Computed values

Ru63Te (Fmm2), no spin; DFT (r2SCAN); V/N 13.6 Å³ per atom
Zr₃N₄ (trizirconium tetranitride) (Pnma, #62); DFT (r2SCAN); V/N 12.4 Å³ per atom; vs measured: Zr3N4 (I-43d): volume 10.94 Å³/atom (diffraction)
CaMnTi₂O₆ (P4₂mc, #105); r2SCAN+U; V/N 10.8 Å³ per atom
ScAl2B6 (P6/mmm); r2SCAN+rVV10; V/N 8.9 Å³ per atom
LuBiS₃ (R3c, #161); DFT (r2SCAN); V/N 25.6 Å³ per atom
Ga₂TeSe₂ (I4₁md, #109); DFT (r2SCAN); V/N 29.2 Å³ per atom; vs measured: volume 28.26 Å³/atom (diffraction)
Sm₁₀Sb₃Te₃ (P6̄2m, #189); r2SCAN+rVV10; V/N 28.6 Å³ per atom
Pb3V2O8 (P21/c); hybrid DFT (HSE06); V/N 15.9 Å³ per atom; vs measured: Pb3V2O8 (R-3m): volume 16.27 Å³/atom (diffraction)
K₂HoMoO₄(PO₄) (Ibca, #73); DFT (r2SCAN); V/N 15.7 Å³ per atom
Mg₂In₆Sn (Fmmm, #69); r2SCAN+rVV10; V/N 24.4 Å³ per atom
FeCo₁₄Ga (Cmmm, #65); DFT (r2SCAN); V/N 11.2 Å³ per atom
Cu₂MgIn₂S₅ (I4̄2d, #122); DFT (r2SCAN); V/N 21.4 Å³ per atom
SiAs (P63/mmc); r2SCAN+rVV10; V/N 22.9 Å³ per atom
Pb₇Ni₈GaI₈O₄₈ (P1, #1); hybrid DFT (HSE06); V/N 13.2 Å³ per atom
Zr₄AlN₂ (Cmcm, #63); DFT-PBEsol; V/N 15.5 Å³ per atom
Tb₅SnTe₄ (I4/m, #87); r2SCAN+rVV10; V/N 29.2 Å³ per atom
SrSmAlO₄ (I4mm, #107); DFT (r2SCAN); V/N 12.1 Å³ per atom
TiSn₂O₆ (P4̄2₁m, #113); DFT (r2SCAN); V/N 11.5 Å³ per atom
Ca₃La₃Pt₄ (Amm2, #38); r2SCAN+rVV10; V/N 25.8 Å³ per atom
CsTbS₂ (P6₃/mmc, #194); rev-vdW-DF2; V/N 28.7 Å³ per atom
La₂ZnO₄ (Cmce, #64); DFT (r2SCAN); V/N 14.0 Å³ per atom
Ni₂VTe₃ (P2₁/m, #11); r2SCAN+rVV10; V/N 22.0 Å³ per atom
L21 Ni₂ZrAl; DFT (r2SCAN); V/N 14.1 Å³ per atom
HfRuSi (Ima2, #46); DFT (r2SCAN); V/N 15.5 Å³ per atom
Ca₂AgZn (P4/mmm, #123); r2SCAN+rVV10; V/N 24.3 Å³ per atom
Bi₂Ir₂O₇ (bismuth iridate) (Fd3̄m, #227); DFT (r2SCAN); V/N 12.6 Å³ per atom
Sc₅SeS₅ (C2/m, #12); DFT (r2SCAN); V/N 19.5 Å³ per atom
Zn₈(SO)(O₂)₇ (R3, #146); r2SCANh; V/N 10.0 Å³ per atom
CsAg₃Te₂ (C2/m, #12); r2SCAN+rVV10; V/N 29.5 Å³ per atom
Cu₁₂As₄S₁₃ (I4̄3m, #217); DFT (r2SCAN); V/N 18.0 Å³ per atom; vs measured: volume 18.24 Å³/atom (diffraction)
Ba₇Sr₈NbO₁₆ (R3̄m, #166); DFT (r2SCAN); V/N 18.4 Å³ per atom
Co₂SnAs (P2₁/c, #14); r2SCAN+rVV10; V/N 14.4 Å³ per atom